DFT results

W2MoS4Se2, sheet | MS2 | computed band gap E_g: 1.79 eV
Pt2Mo-type VNi2, -1% uniaxial strain along [010] | optB88-vdW | computed band gap E_g: 0.00 eV
BaPbSr2Hf4O12 [I4/mmm], -0.5% biaxial strain in the (001) plane | PBE0@PBE | computed band gap E_g: 5.81 eV
BiSb7Te12 [R3m], -1% biaxial strain in the (0001) plane | r2SCAN+rVV10 (remark: doubtful: so small a gap may close between the k-points) | computed band gap E_g: 0.03 eV
ordered PdSi0.25Ge0.75 [I4mm], -2.4% uniaxial strain along [100] | WC | computed band gap E_g: 0.00 eV
Al2AsSb [P3m1] | PBEsol0 | computed band gap E_g: 1.77 eV
ZnMnTe2 [R3m] | PBE (remark: not the ground state; doubtful: the gap is so narrow that the bands may be crossed or inverted) | computed band gap E_g: 0.14 eV; vs measured: ZnMnTe2 (alloy, F-43m): optical gap 2.0 eV (UV-vis-NIR absorption edge)
GaAs, +2.4% biaxial strain in the (110) plane, other dimensions held | r²SCAN | computed band gap E_g: 0.46 eV; vs measured: unstrained GaAs (F-43m): band gap 1.43 eV (bulk)
WSSe, sheet | WC | computed band gap E_g: 1.69 eV
tetragonal HfO2, +1% uniaxial strain along [001] | GW (G0W0 from PBE) | computed band gap E_g: 6.17 eV; vs measured: unstrained HfO2 (phase not stated): band gap 5.9 eV
CsVBr3 [P63/mmc] | PBEsol | computed band gap E_g: 0.22 eV
ZnCdGaAl3O8 [R3m], -0.75% biaxial strain in the (0001) plane | r²SCAN | computed band gap E_g: 3.56 eV